tetragonal copper iodide | hybrid DFT (HSE06) | theoretical minimum vertical gap between the valence and conduction bands: 2.85 eV [experimental value: CuI (F-43m): band gap = 2.95 eV]
RuK2ONI5 (No. 62) | r²SCAN+rVV10 | mean atomic volume: 32.6 Å³ per atom
Hg2AsI (No. 51) | r²SCAN+D4, averaged at 300 K | ⟨mh*⟩: 0.59 m₀
Sc2SrPo4 (No. 13) | r²SCAN+rVV10 | density: 6.73 g/cc | energy relative to competing phases: 29 meV/atom | cohesive energy: 4.15 eV atom⁻¹
BiLiO2 (No. 11) | r²SCAN+D4 | mean atomic volume: 14.0 Å³ per atom [experimental value: BiLiO2 (Ibam): volume = 14.51 Å³/atom (diffraction)]
GaSr6Ge (No. 148) | DFT (r2SCAN) | mean atomic volume: 48.2 Å³ per atom
AlGaO3 (No. 160) | a calculation of effective masses (r²SCAN on HSE06's structure, without spin-orbit coupling) | ⟨mh*⟩: 1.14 m₀ | m*_DOS,e: 0.32 m₀ | minimum directional electron effective mass: 0.30 m₀ | effective electron mass mn* in the direction of largest mass: 0.36 m₀ | energy separation to the next conduction band at the CBM: 3.88 eV | valence-band DOS effective mass: 1.94 m₀
KBH4 (P42/nmc) | DFT (r2SCAN) | theoretical band gap: 6.55 eV
FeTeSe (No. 31) | DFT (r2SCAN) | density: 7.72 g/cc | energy relative to competing phases: 116 meV/atom | cohesive energy: 3.31 eV atom⁻¹
calcium chloride iodide (No. 31) | r²SCAN+rVV10 | density: 3.38 g/cc | energy relative to competing phases: 38 meV/atom | cohesive energy: 3.95 eV atom⁻¹
Zr3Si2 (No. 127) | r²SCAN, from the optical spectrum | ħω_p (Drude): 3.56 eV
Bi5Ca2Sb (No. 123) | DFT (r2SCAN) | density: 8.55 g/cc | energy relative to competing phases: 120 meV/atom | cohesive energy: 2.66 eV atom⁻¹ | total density of states (TDOS) at EF: 0.44 per eV per atom